Computed values

[r2SCAN+rVV10] BaRh₂Zn₃ [P6/mmm, no. 191]: ΔH_f = -0.38 eV per atom
[r2SCAN+rVV10] KAuS [Cmcm]: shear elastic modulus = 11 GPa, modulus of elasticity = 27 GPa
[G0W0 with spin-orbit coupling] Cs4ZnP2 [R-3m]: calculated electronic band gap = 1.85 eV
[DFT-r2SCAN] (011̄8)-oriented Ti₄C₃N surface [R3̄m, no. 166]: workfunction = 3.88 eV
[DFT-r2SCAN] (1 0 1)-oriented TiMnPt₂ surface [P4/mmm, no. 123]: surface formation energy = 2.07 J/m²
[r2SCAN+rVV10] Y₆GaTe₃Se₂ [C2/m, no. 12]: ΔH_f = -1.66 eV per atom
[DFT-r2SCAN] Hf₃Fe₈Sn [R3m, no. 160]: ΔH_f = -0.20 eV per atom
[DFT-r2SCAN] Lu16Bi15IrO48 [R3]: ΔH_f = -2.49 eV per atom
[r2SCAN, against HSE06's band edges] In₂WO₆ [P2₁2₁2₁, no. 19], Cᵢ defect: E_C − E_D = 0.23 eV, ionisation energy of the defect's deepest level with respect to the closer band edge = 1.73 eV
[DFT-r2SCAN] Ba₃O₂Br [P2₁/m, no. 11]: shear elastic modulus = 10 GPa, modulus of elasticity = 26 GPa
[DFT-r2SCAN] TaAu₈ [I4/mmm, no. 139]: average volume per atom = 17.6 Å³/atom
[DFT-r2SCAN] NdNi₄Cu [Cmmm, no. 65] (remark: 4f moments left out; the magnetic order is undecided): total magnetic moment per atom = 0.13 μB per atom
[G0W0 with spin-orbit coupling] CdAs₂ [I4₁22, no. 98]: calculated electronic band gap = 0.94 eV [experiment: band gap 1.0 eV (298 K)]
[DFT-r2SCAN] (1 1 0)-oriented CsOsO₃N surface [Pnma, no. 62]: surface formation energy = 0.16 J/m²
[DFT-r2SCAN] (0 1 1)-oriented Nd₂PdO₄ surface [Cmce, no. 64] (remark: may be polar): surface formation energy = 1.36 J/m²
[DFT-r2SCAN] TiNi6Ge [P4/mmm], (113) surface, no spin: surface formation energy = 2.30 J/m²
[r2SCAN+rVV10] ZnGaAlS4 [I-4]: D_calc = 3.35 g/cm³, formation energy ΔE_cp relative to the most competing phases = 12 meV atom⁻¹, atomization energy per atom = 4.00 eV per atom
[DFT-r2SCAN] (101̄4)-oriented LiBiS₂ surface [R3̄m, no. 166]: ionization potential = 5.00 eV
[DFT-PBEsol] TiGa₂ [I4₁/amd, no. 141]: D_calc = 6.85 g/cm³, formation energy ΔE_cp relative to the most competing phases = -24 meV atom⁻¹, N(E_F) = 0.33 per eV per atom
[BEEF-vdW] NdPdSn [P-62m]: average volume per atom = 23.8 Å³/atom
[DFT-r2SCAN] (1 1 1)-oriented TaWB surface [Cmcm, no. 63] (remark: on (111), with the saddle 0.44 eV below the gas): E_a(H₂O(g) dissociative adsorption, r2SCAN) = 0.00 eV
[RPBE] (1 0 3)-oriented BaMg₂In₂ surface [I4/mmm, no. 139]: E_ads(O) from RPBE = -0.83 eV
[r2SCAN+rVV10] ordered ZnTe₀.₇₅Se₀.₂₅ [P4̄3m, no. 215], Hᵢ defect: change in the cell's net magnetic moment due to a single hydrogen interstitial = 0.00 μB
[r2SCAN+rVV10] ordered Si₂Te₀.₅S₀.₅ [P2₁/m, no. 11], spin polarization neglected: average volume per atom = 23.4 Å³/atom
[DFT-r2SCAN] Sr₅Bi₃O [Pnma, no. 62]: shear elastic modulus = 16 GPa, modulus of elasticity = 42 GPa
[r2SCAN+rVV10] CsMo₃Te₃ [P6₃/m, no. 176]: ΔH_f = -0.61 eV per atom
[DFT-r2SCAN] danburite (CaSi₂B₂O₈): bulk modulus B = 111 GPa [experiment: bulk modulus 113.6 GPa (danburite, single crystal, 298 K, pressure derivative fixed at 4, single-crystal X-ray diffraction)]
[DFT-r2SCAN] stishovite (SiO₂) [P4₂/mnm, no. 136]: calculated E_g^dir = 6.51 eV [experiment: optical gap 8.75 eV (single crystal, 290 K, optical absorption threshold)]
[DFT-r2SCAN] SrCaGe [Pnma, no. 62]: electronic part of the relative permittivity at the r²SCAN level = 12.40
[G₀W₀@r2SCAN] zinc-blende MgS: calculated QP gap at the G0W0 level = 5.57 eV
[RPBE] (0 0 1)-oriented Ti₂Mo₄Si₅ surface [Ibam, no. 72]: E_ads(O) from RPBE = -1.28 eV, E_ads(C) from RPBE = 0.94 eV, carbon adsorption energy minus oxygen adsorption energy calculated with the RPBE functional = 2.22 eV
[r2SCAN+rVV10] ZrCd₇Zn₈Sn₁₆Sb₃₂ [P4̄, no. 81] (remark: the magnetic order is undecided): total magnetic moment per atom = 0.00 μB per atom